With HSE06, we obtain for KTcCl3 (Cc) a calculated maximum bandgap in the neighbourhood of the Fermi energy of 3.378 eV and a calculated highest occupied to lowest unoccupied eigenvalue gap of 3.378 eV.
Calculations on the (10-10) surface of Al2GaB3N6 (P31m) (12.8 Å film) with r2SCAN yield a γ_surf of 0.92 J m-2.
Calculations on Ga4B4P5TeSb2 (P1) (distant dopant pair) with r2SCAN yield an a of 7.502 Å, a b-axis lattice constant of 8.376 Å, a lattice constant c of 9.736 Å and a d_min(Te–Te) of 5.091 Å.
With r2SCAN, we obtain for the (001) surface of α-TeVO4 (P21/c) (6.0 Å film) an ionization potential (IP) of 5.16 eV.
Calculations on Ag6InAl (R-3) with HISS yield a density of states within about 0.4 eV of the Fermi energy of 0.225 states/eV per atom.
Calculations on the Rh(Fe) defect (next to 8 Fe) in D03 triiron silicide (sublattice concentration 1/24) with r2SCAN yield a density of states within about 0.4 eV of the Fermi energy of 0.780 states/eV per atom, a spin polarization around the Fermi energy of -49.02 %, a total spin moment ms of the cell of 52.69 μ_B and a largest atomic spin magnetic moment of 2.673 μ_B.
Calculations on the F(i)⁰ defect in Cd4SSe3 (Pmm2) (32-atom supercell, elemental reference states) with PET-MAD-S 1.6 (machine-learned potential) yield a formation energy E_f of -2.39 eV.
Calculations on TaTe3 (P2_1/m) with r2SCAN+D3(BJ) yield a formation enthalpy of -0.34 eV/atom.
Calculations on NbCo2Ga (Fm-3m) with PBEsol yield a cell volume per atom of 12.7 Å³/atom. In the lab, NbCo2Ga (Fm-3m) shows a volume of 13.17 Å³/atom (diffraction).
Calculations on the Cd(Cu) defect in Pt7Cu (Fm-3m) (sublattice concentration 1/4) with HISS yield a density of states within about 0.4 eV of the Fermi energy of 0.765 states/eV per atom.
With HSE06, we obtain for Ba6SrCa5Mg4 (C2/m) a density of states within about 0.4 eV of the Fermi energy of 0.901 states/eV per atom.
With r2SCAN, we obtain for the Fe(Co) defect in YCo2Si2 (I4/mmm) (dopant: Fe, 10%) an a of 3.861 Å, a lattice constant c of 9.698 Å, an average of the 4 shortest interatomic distances from the doping site of 2.241 Å and a relative variation of the volume per atom of 0.177 %.
With PBEsol, we obtain for HfTi3Cr3N7 (R3m) a density of states within about 0.4 eV of the Fermi energy of 0.457 states/eV per atom, a spin polarization around the Fermi energy of 14.91 % and a largest atomic spin magnetic moment of 2.091 μ_B.
Calculations on Y4AsTe3 (100) (I4/mmm) (12.0 Å thick) with N12 yield a density of states within about 0.2 eV of the Fermi energy of 0.542 states/eV per atom.
With HSE06, we obtain for ScAuZnIn (110) (F-43m) (4.7 Å thick) a calculated E_gap of 0.00 eV.
With HSE06, we obtain for the Te(S) defect (site 2 of 3) in HgZn3S4 (Pmn2_1) (sublattice concentration 1/16) a calculated maximum bandgap in the neighbourhood of the Fermi energy of 2.240 eV and a calculated highest occupied to lowest unoccupied eigenvalue gap of 2.240 eV.